DFT results

TaNbC2 (P-6m2), neutral Nb-on-Ta antisite, 32-atom cell, from the pure elements | MACE-MPA-0 (machine-learned potential) | formation enthalpy 0.08 eV
Ti2FeS2Se2 (C2/m) | DFT (r2SCAN) | formation energy -1.10 eV atom⁻¹
Zn2Cd3MgO6 (Cm) | MACE-MPA-0 (machine-learned potential) | formation energy -1.47 eV atom⁻¹
perovskite ScLaO3 | DFT (PBEsol) | lattice constant a 5.767 Å | b-axis lattice constant 8.041 Å | c-axis lattice parameter 5.641 Å | mass per unit volume 5.887 g/cm³ | average nearest-neighbor distance ⟨dNN⟩ 2.145 Å | shortest nearest-neighbor distance 2.086 Å; vs experiment: a = 5.794, b = 8.095, c = 5.678 Å (295 K, on the paper's own axes), density = 5.786 g/cm³ (perovskite, from unit-cell volume)
RuCoSi2 (P4/mmm), (110) surface, 6.1 Å film | DFT (PBEsol) | density of states N(E) averaged over approximately EF ± 0.2 eV 0.407 states/eV per atom
Y2In3Sc3N8 (Pm) | DFT (PBEsol) | conduction-band effective mass 0.26 m0
chalcopyrite GaAgSe2(110) surface, 8.6 Å thick | DFT (PBE) | average nearest-neighbor distance ⟨dNN⟩ 2.455 Å | z_max − z_min of the slab's atomic positions 7.495 Å | shortest nearest-neighbor distance 2.331 Å
Zr2HfCN2 (Immm), V_N×, 30-atom supercell, elemental reference states | DFT (r2SCAN) (remark: doubtful: it includes the strain energy of another functional's geometry) | formation enthalpy 3.66 eV
zincblende GaP(110) surface (F-43m), 3.9 Å thick | DFT (LDA) | computed lowest direct bandgap 2.019 eV; vs experiment: bulk GaP (zincblende, F-43m): smallest direct gap = 2.78 eV (300 K, at zone centre)
In, (111) slab, t ≈ 10 Å, outermost In atoms replaced with Sr | DFT (r2SCAN) (remark: doubtful) | density of states N(E) averaged over approximately EF ± 0.2 eV 0.834 states/eV per atom
Sn2Au7Rb2Cs2 (R3m) | PBEsol+D3(BJ) (remark: doubtful: it includes the strain energy of another functional's geometry) | formation energy -0.24 eV atom⁻¹
CdCl2 (P-4m2), sheet, 4 layers | PBEsol+D3(BJ) | electron affinity χ 4.46 eV
zincblende Si0.5Ge0.5 | DFT (r2SCAN) | computed energy band gap 0.78 eV; vs experiment: Si0.5Ge0.5 (alloy, amorphous): optical gap = 1.45 eV (film, hydrogenated a-Si,Ge:H, about 50 at.% Ge, glow discharge, Tauc plot)
WMoN2 (P3m1) | PW91 (remark: doubtful: it includes the strain energy of another functional's geometry) | formation energy -0.16 eV atom⁻¹
LiCl(11-20) surface (P63mc), 7.9 Å thick | DFT (PBE) | valence band maximum below the vacuum level 7.60 eV
Sb2SeTe2 (Cm), two-dimensional structure, 1 layer thick | rev-vdW-DF2 | average nearest-neighbor distance ⟨dNN⟩ 2.947 Å | thickness d from the bottommost to the topmost atom 7.384 Å | lattice constant a 4.197 Å | b-axis lattice constant 7.266 Å
ordered In0.25Ga0.75Se (Cm), Si_Ga (site 3 of 3), Si doping level: 8.33% | PBE+D3(BJ) | lattice constant a 16.17 Å | b-axis lattice constant 3.840 Å | c-axis lattice parameter 6.675 Å | average distance from the impurity site to the 4 nearest atoms 2.428 Å | change in average atomic volume -0.265 %
TaZrC2(110) surface (P4/mmm), 4.6 Å thick | DFT (PBEsol) (remark: doubtful: it includes the strain energy of another functional's geometry) | surface formation energy 2.04 J m-2
InAl5N6(10-10) surface (P31m), 9.6 Å thick | DFT (PBE) | electron affinity χ 3.65 eV
AlCuRu(110) surface (F-43m), 7.9 Å thick | PW91 | vacuum work function 4.51 eV
Mo3NbAs4 (Pm), Ge_As (site 1 of 4), at a (001) biaxial strain of -1% (ordered structure's axes), site fraction 1/16 | DFT (PBEsol) | lattice constant a 5.927 Å | b-axis lattice constant 3.344 Å | c-axis lattice parameter 6.503 Å | average distance from the impurity site to the 8 nearest atoms 2.683 Å | change in average atomic volume 0.144 %
alpha-Nb2C(100) surface (Pnma), 5.4 Å thick | PET-MAD-S 1.6 (machine-learned potential) | surface formation energy 3.14 J m-2
zincblende HgSe(110) surface (F-43m), 19.9 Å thick | PBE+D3(BJ) (remark: doubtful: the gap is so narrow that the bands may be crossed or inverted) | computed lowest direct bandgap 0.054 eV; vs experiment: bulk HgSe (F-43m): band gap = 0.0 eV (zero-gap material)
ScNa3Cl6 (P21/c) | DFT (PBE) | lattice constant a 6.785 Å | b-axis lattice constant 7.206 Å | c-axis lattice parameter 12.13 Å | mass per unit volume 2.203 g/cm³ | average nearest-neighbor distance ⟨dNN⟩ 2.599 Å | conventional unit cell angle β 123.9 °